DFT results

At the r²SCAN level, NbCo2Pb (Fm-3m) shows a net magnetization of 0.7 μB/atom.

At the CHGNet 0.3.0 (machine-learned potential) level, Sc6Ru4FeCo (P4/mmm) (uniaxially strained by +3% along [100]) shows a V/N of 16 Å^3/atom.

According to r²SCAN, BeRuSi (I4mm) has a V/N of 11 Å^3/atom.

According to BEEF-vdW, HfTa2VC3 (R3m) ((0001) plane strained biaxially by +2%) has a V/N of 13 Å^3/atom.

At the SevenNet-0 (machine-learned potential) level, ZrTaCoNi3 (Cm) (Cm ordering, 42% unlike pairs) shows a V/N of 13 Å^3/atom.

At the MACE-MPA-0 (machine-learned potential) level, BaSn5 (P6/mmm) shows a formation enthalpy of -0.3 eV atom⁻¹.

At the HSE06+BSE level, SbPbF7 (P-1) (pressurized to 4 GPa) shows an index of refraction at 589 nm (excitons included) of 1.818.

At the LDA level, MoNbS4 (P-6m2) shows a V/N of 18 Å^3/atom.

At the EAM (force field) level, Ti4CoCu3 (I4mm) shows a V/N of 15 Å^3/atom.

At the r²SCAN level, NbAg3 (Fm-3m) shows a mass density of 10.01 g/cc, a mean NN distance of 2.821 angstrom, a lattice parameter along the a axis of 6.515 angstrom and a mean bond length between the Ag site and its 8 nearest neighbours of 2.821 angstrom.

At the HSE06+BSE level, C2H8ClNOGe (P-1) (pressurized to 4.5 GPa) shows an E_b^exc of the direct-exciton ground state of 1.148 eV, a spectral position of the lowest-energy bright exciton of 4.686 eV and an index of refraction at 589 nm (excitons included) of 1.885.

According to LDA, a two-dimensional crystal of WReSeS3 (-2% uniaxial strain along the shortest lattice vector) (remark: doubtful) has a WF of 4.5 eV.

At the PBEsol level, UCuSb2 (P4/nmm) shows a lattice parameter along the a axis of 4.294 angstrom, a lattice parameter c of 9.299 angstrom, a mass density of 10.56 g/cc and a mean NN distance of 2.867 angstrom. Measurements on it find c = 9.64 Å.

At the r²SCAN+rVV10 level, Hf2PtSi2 (C2/m) (cell parameters taken from Hf2NiSi2) shows a DOS near E_F (about ±0.2 eV) of 0.427 states/eV per atom.

At the HSE06+D3(BJ) level, VHf2SSe5 (Cm) (cell parameters taken from VPt2SSe5) shows a max. atomic spin moment m_s of 1.364 Bohr magnetons.

According to mBEEF, Ru2CuAl (P4/mmm) has a V/N of 13 Å^3/atom.

At the r²SCAN level, Cd2SnMgO4 (Imm2) shows a conduction-band effective mass of 0.67 m_0.

According to PET-MAD-S 1.6 (machine-learned potential), Hf4ZrC4 (I4/m) (remark: without LO-TO splitting) has a highest-frequency Γ mode without LO–TO splitting of 637 cm^-1.

According to TASK, La2WO6 (Pmn2_1) ((001) plane strained biaxially by -0.75%) has a directional harmonic mean hole mass ⟨1/m_h*⟩⁻¹ of 2.763 m_0.

At the PBEsol+DMFT level, NbVPt6 (P4/mmm) shows a calculated bandgap of 0.0 eV.

According to MACE-MPA-0 (machine-learned potential), WRuCu (I4mm) ((110) plane strained biaxially by -2%) has a V/N of 13 Å^3/atom.

At the PET-MAD-S 1.6 (machine-learned potential) level, Cd2NF (Fd-3m) shows a Hill-averaged shear modulus G_H of 27.99 GPa, a polycrystalline Young's modulus (Hill) of 76.81 GPa, a C11 of 119.5 GPa, a C12 of 90.41 GPa, a C44 of 43.27 GPa and a VRH Poisson's ratio of 0.372.

At the rev-vdW-DF2+SOC level, C10H10FeN4O10 (P-1) shows a net magnetization of 0.1 μB/atom.

At the MACE-MPA-0 (machine-learned potential) level, AgCo3Al4 (P4/mmm) shows a Hill-averaged shear modulus G_H of 70.02 GPa, a polycrystalline Young's modulus (Hill) of 182.8 GPa, a C11 of 264.5 GPa, a C12 of 105.4 GPa, a C13 of 126.9 GPa and a C33 of 177.7 GPa.